Calculated properties

Calculations on trigonal B2NP (P-3m1, No. 164) (at 2 GPa) with rVV10 yield a mean atomic volume of 11 A^3/atom. With SCAN, we obtain for bct Sn (I4/mmm, No. 139) (-2.4% uniaxial strain along [100]) a mean atomic volume of 27 A^3/atom. Measurements on unstrained Sn (I4/mmm) find a volume of 29.51 Å³/atom (diffraction). With PET-OMAD-S (machine-learned potential), we obtain for cubic Cu3As (Pm-3m, No. 221) a mean atomic volume of 13 A^3/atom. In experiments on Cu3As (P-3c1), the volume is 13.48 Å³/atom (diffraction). Calculations on orthorhombic HfZrTi2Se8 (Pmm2, No. 25) (-1% biaxial strain in the (001) plane) with CHGNet 0.3.0 (machine-learned potential) yield a mean atomic volume of 24 A^3/atom. With LDA, we obtain for Ge3Si5 (Cm) (at 6 GPa) a mean atomic volume of 19 A^3/atom. Calculations on tetragonal FeIr2Ni4Ge (P4/mmm, No. 123) (-1% biaxial strain in the (100) plane) with MACE-MPA-0 (machine-learned potential) yield a mean atomic volume of 12 A^3/atom. With EAM (force field), we obtain for tetragonal TaMoCo6 (P4/mmm, No. 123) a mean atomic volume of 12 A^3/atom. Calculations on LiInO2 (R-3m) with MACE-MPA-0 (machine-learned potential) yield a mean atomic volume of 11 A^3/atom.